DFT results

Nb1 S7 Se1 Sn3 (R3m, no. 160) by HSE06 => calculated energy gap 0.00 eV
Ge2 Sb1 Sc1 Te5 (P3m1, no. 156), at 1 GPa by evGW0@r²SCAN (remark: doubtful) => calculated energy gap 0.54 eV
Ag1 Ca2 Cl6 Li1 (R3, no. 146), at 0.5 GPa by LAK => calculated energy gap 4.46 eV
Cu3I2ClBr6 (C2/m), on the lattice of Ag3I2ClBr6 by LDA => calculated energy gap 0.00 eV
Nb2ZrSeTe5 (P3m1), +2.4% biaxial strain in the (0001) plane by HSE06+D3(BJ) => calculated energy gap 0.00 eV
As1 Ga2 P1 (Cm, no. 8), ε_biax = +3% in the (010) plane, all other strains zero by GW (G0W0@r²SCAN) => calculated energy gap 1.53 eV; vs experimental value: unstrained As1 Ga2 P1 (alloy, F-43m): band gap 2.0 eV (300 K)
rock-salt SnTe, +1.5% [111] uniaxial strain by vdW-DF-cx => calculated energy gap 0.00 eV; vs experimental value: unstrained SnTe (NaCl type, Fm-3m): band gap 0.3 eV
Cd1 Se1 (R-3m, no. 166), in the unit cell of CdTe by rev-vdW-DF2 => calculated energy gap 0.40 eV; vs experimental value: unstrained Cd1 Se1 (phase not stated): band gap 1.73 eV (bulk macrocrystals)
FeAl2 (Fddd) by WC => calculated energy gap 0.18 eV
ScPtCo2 (P4/mmm) by AM05 => calculated energy gap 0.00 eV
C2 Sc2 Ta1 (C2/c, no. 15) by AM05 => calculated energy gap 0.00 eV
Mn3Ir4Ga (Pmmm), -2.4% biaxial strain in the (001) plane, other dimensions held by HSE06 => calculated energy gap 0.00 eV
Mo2 Re2 S7 Se1 (P3m1, no. 156), at 1 GPa by HSE12s+SOC => calculated energy gap 0.00 eV
Ge2 Hf1 O8 Ti1 (I-4, no. 82) by rSCAN => calculated energy gap 2.99 eV
As1 S2 (C2/m, no. 12), +2% [010] uniaxial strain by PBEsol+D3 => calculated energy gap 0.74 eV
bismuthinite (Bi2S3), at 6 GPa by r²SCAN+D3(BJ) => calculated energy gap 1.29 eV; vs experimental value: Bi2S3 (orthorhombic, Pnma) at ambient pressure: band gap 1.3 eV
Ag2 In1 Sb1 (P2_1/m, no. 11) by LDA => calculated energy gap 0.00 eV
Ba3 Co1 O9 V2 (P-3m1, no. 164), in the unit cell of Ba3CoNb2O9 by r2SCAN => calculated energy gap 0.75 eV
Ba1 Mg1 O1 Sb2 Sr2 (I4mm, no. 107) by SCAN0 => calculated energy gap 2.24 eV
Zr4Pt2NiPd (Pm), +1.6% biaxial strain in the (001) plane, other dimensions held by PBEsol => calculated energy gap 0.00 eV
Ga7 Ge5 (Cm, no. 8) by r²SCAN+rVV10 => calculated energy gap 0.00 eV
WS2 (P-6m2), at 2 GPa by HSE06+D3 => calculated energy gap 1.56 eV; vs experimental value: WS2 (P-6m2): optical gap 2.02 eV (film, 1 layer, photoluminescence band centre)
Al5 Ta1 Ti4 (P4/mmm, no. 123) by HSE06 => calculated energy gap 0.00 eV
Al2 As3 In5 Sb4 (R3m, no. 160), in the unit cell of Ga5Al2As3Sb4 by HSE06 => calculated energy gap 0.54 eV